Crystal, Space group, System, Functional, Remark, Result, experiment
SrZrO3, Pnma, -, HSE06 hybrid DFT, -, calculated direct band gap 5.38 eV, -
CaMnO3, Pnma, -, r2SCAN+U, -, calculated bandgap 1.56 eV, "optical gap = 1.55 eV (at room temperature, from the onset of optical conductivity)"
Sn₃InNb₁₂, Pmmm, (101) facet, r2SCAN meta-GGA, -, specific surface energy 1.95 J/m^2, -
Cu₄Ca₃Ge₄, Immm, -, r2SCAN+rVV10, -, rigidity modulus 39 GPa; E 99 GPa, -
NiZr2Te4, P-3m1, -, r2SCAN+rVV10, -, density 7.03 g/cm^3; E_hull (compound itself excluded from the hull) 138 meV per atom; E_coh per atom 4.62 eV per atom; density of states at the Fermi level 0.25 per eV per atom, -
Na₄SeS, P4/mmm, -, HSE06+D3, -, magnetic moment per atom 0.00 μB per atom, -
Zn₃TeS₂, Cc, -, r2SCAN+rVV10, -, closest approach in energy of the next band to the lowest conduction band in the vicinity of the CBM 0.78 eV; electron effective mass in the lightest direction 0.17 mₑ; electron effective mass in the heaviest direction 0.18 mₑ; energy of the lowest opposite-spin conduction state above the conduction band minimum 0.00 eV; splitting between the lowest and next conduction bands at the conduction band minimum 0.87 eV; smallest separation ΔE_min to the next band for near-edge hole states 0.08 eV, -
ScSe2, C2/m, -, r2SCAN meta-GGA, -, density 4.59 g/cm^3; E_hull (compound itself excluded from the hull) 58 meV per atom; E_coh per atom 4.61 eV per atom, -
Ga₂Mn₃O₈, C2/m, -, r2SCAN meta-GGA, -, calculated bandgap 0.79 eV, -
PdSrSi, P6₃/mmc, (0001) facet, r2SCAN meta-GGA, -, E_vac − EF 1.76 eV, -
ScLiTe₂, P3̄m1, -, TASK, -, calculated direct–fundamental bandgap difference (TASK) 0.66 eV, -
GaMn₆ZrGe₅, P6̄m2, -, r2SCAN meta-GGA, -, mean atomic volume 14.2 Å3/atom, -
Sc₈SbSi₇O₂₈, Cm, -, DFT (PBEsol), the magnetic order is undecided, max. atomic moment 0.18 μB; saturation magnetic polarisation Js 0.02 T; energy advantage of parallel spin alignment over the best alternative arrangement 0.0 meV per magnetic atom, -
Cu₃LaSi₂, C2/m, -, r2SCAN meta-GGA, -, mean atomic volume 16.4 Å3/atom, -
PbCaK₂O₄, P2/m, -, HSE06 hybrid DFT, -, calculated direct band gap 2.79 eV, -
ScSbS3, R-3m, -, r2SCAN+rVV10, -, enthalpy of formation -1.18 eV per atom, -